When Ta$_3$V$_5$O$_{15}$ in P$\bar{1}$ is calculated with r²SCAN+U, the cell volume per atom is 11.0 Å³/atom.

When ZnGa2SnN4 in P-42m is calculated with r²SCAN, the cell volume per atom is 12.4 Å³/atom.

We ran r²SCAN on Cd$_2$TaN$_3$ in Cmc2$_1$ and found that its cell volume per atom is 15.4 Å³/atom.

When HgCdS$_2$ in I$\bar{4}$2d is calculated with r²SCAN+rVV10, the cell volume per atom is 25.3 Å³/atom.

We ran r²SCAN+U on Ni$_2$FeF$_6$ in P2$_1$/c and found that its cell volume per atom is 11.5 Å³/atom.

We ran r²SCAN+D4 on ThPo2Te3 in Cmcm and found that its cell volume per atom is 39.8 Å³/atom.

We ran HSE on KCa$_2$CuV$_2$O$_8$ in P$\bar{1}$ and found that its cell volume per atom is 16.8 Å³/atom.

When Th$_2$ZrS$_6$ in P$\bar{6}$2m is calculated with r²SCAN+rVV10, the cell volume per atom is 20.6 Å³/atom.

When Ag$_2$NiTeO$_6$ in R3 is calculated with r²SCAN+U, the cell volume per atom is 12.3 Å³/atom.

We ran r²SCAN-L on RuBe$_4$Al in F$\bar{4}$3m and found that its cell volume per atom is 9.5 Å³/atom.

We ran r²SCAN+rVV10 on Ag$_2$In$_2$Te$_3$Se in C2 and found that its cell volume per atom is 31.9 Å³/atom.

As measured, Ba2Nb5O9 (P4/mmm) has a volume of 13.29 Å³/atom (diffraction). We ran r²SCAN on Ba$_2$Nb$_5$O$_9$ in P4/mmm and found that its cell volume per atom is 13.4 Å³/atom.

We ran GGA-PBEsol on Ba4SrRh2Pd2Ge4H5F in Imm2 and found that its cell volume per atom is 19.5 Å³/atom.

When Cs$_2$Cu$_2$Mo$_3$O$_{12}$ in P2$_1$2$_1$2$_1$ is calculated with r²SCAN+U, the cell volume per atom is 17.0 Å³/atom.

We ran r²SCAN+rVV10 on CuSbTe$_2$ in Cmc2$_1$ and found that its cell volume per atom is 29.4 Å³/atom.

We ran r²SCAN+rVV10 on Rb$_2$BeSnTe$_4$ in C2/c and found that its cell volume per atom is 36.5 Å³/atom.